First-principles data

[DFT-r2SCAN] intermetallic Li3Au2Sn2 (P-4m2): polarization contrast in reflectance at 633 nm = 1 points
[DFT-r2SCAN] Ti6NbN7 (R-3): theoretical energy gap = 0.00 eV
[DFT-r2SCAN] LiZnInAsP (Pmm2): E_form = -0.49 eV per atom
[DFT-HSE06] YZr2Co3Sb2Te (P3m1): theoretical energy gap = 1.48 eV
[DFT-r2SCAN] LaYB4C4 (P4/mbm): incompressibility = 176 GPa
[DFT-HSE06] GeSbTe3 (R-3), carriers: both: smallest principal electron effective mass (HSE06) = 0.09 m₀, HSE06 electron effective mass along the heaviest direction = 0.52 m₀, assured conduction-band density of states effective mass at the HSE06 level = 0.15 m₀, electron Fermi-surface complexity factor calculated with the HSE06 hybrid functional = 1.3, assured electron complexity factor (HSE06) = 1.3, minimum same-k energy spacing from the lowest conduction band to the next near the conduction band minimum in HSE06 = 0.92 eV
[r²SCAN+U] titanium oxide (Ti3O5) (Cc): theoretical min. direct gap = 0.95 eV [experiment: Ti3O5 (C2/m): band gap = 0.14 eV]
[DFT-HSE06] NOF (Pnma): theoretical min. direct gap = 4.67 eV
[DFT-r2SCAN] D022 TaPd3: crystallographic density Dx = 13.68 g cm⁻³, E_hull (compound itself excluded from the hull) = -53 meV atom⁻¹, E_coh = 5.55 eV per atom, density of states at the Fermi energy = 0.33 per eV per atom
[r²SCAN+rVV10] MgCdI4 (P-3m1): mean atomic volume = 35.1 Å3/atom
[r²SCANh] bismutocolumbite (BiNbO4): theoretical min. direct gap = 4.37 eV, theoretical electronic band gap Eg with SOC included = 4.07 eV, crystallographic density Dx = 7.29 g cm⁻³, E_hull (compound itself excluded from the hull) = -43 meV atom⁻¹ [experiment: optical gap = 3.08 eV (at an unstated temperature, by diffuse reflectance, on a polycrystal); BiNbO4 (P-1): band gap = 3.36 eV (powder, diffuse reflectance); BiNbO4 (phase not stated): density = 7.297 g/cm³ (from XRD lattice parameters)]
[DFT-r2SCAN] K2AlOHF5 (P2): incompressibility = 27 GPa
[DFT-r2SCAN] LaGe3Sb3Se9S3 (R3c): E_form = -0.56 eV per atom
[DFT-HSE06] magnesium zinc telluride (MgZnTe2) (I-42d): theoretical min. direct gap = 2.79 eV, theoretical electronic band gap Eg with SOC included = 2.50 eV
[DFT-r2SCAN] magnesium titanium oxide (MgTi2O5) (Cmc2_1): static dielectric constant ε0 = 32.2 [experiment: MgTi2O5 (pseudobrookite type, Cmcm): static permittivity = 16 (ceramic, 293 K, at 1 MHz)]
[r²SCAN, for the best-conducting or the mean polarisation] yttrium scandium selenide (YSc6Se8) (Immm): lowest plasmon energy for the most conductive or the average polarisation = 1.89 eV
[r²SCAN+U] lithium iron rhodium oxide (LiFe2Rh3O8) (P4_332): magnetization M = 0.00 μB per atom
[DFT-r2SCAN] strontium lanthanum carbide (SrLaC4) (P2/c), (111) facet: surface energy per unit area = 0.59 J/m2
[r²SCAN+rVV10] potassium niobium sulfide (KNbS2) (R3m): incompressibility = 81 GPa
[TASK] boron subarsenide (B6As): theoretical energy gap = 3.10 eV [experiment: band gap = 3.2 eV]
[DFT-r2SCAN] AgAsTeO6 (P-31c): lattice contribution to the thermal conductivity at room temperature, maximized over direction (Boltzmann equation, r2SCAN functional) = 5.81 W m⁻¹ K⁻¹
[DFT-r2SCAN] manganese cobalt silicide (MnCoSi4) (I4_1/acd): mean atomic volume = 12.4 Å3/atom
[DFT-HSE06] MgGa2Te2 (I41/amd): theoretical min. direct gap = 0.34 eV, theoretical electronic band gap Eg with SOC included = 0.29 eV
[DFT-r2SCAN] intermetallic Gd2Fe3Ni7 (C2/m): crystallographic density Dx = 8.85 g cm⁻³, E_hull (compound itself excluded from the hull) = 15 meV atom⁻¹, E_coh = 4.78 eV per atom, density of states at the Fermi energy = 0.58 per eV per atom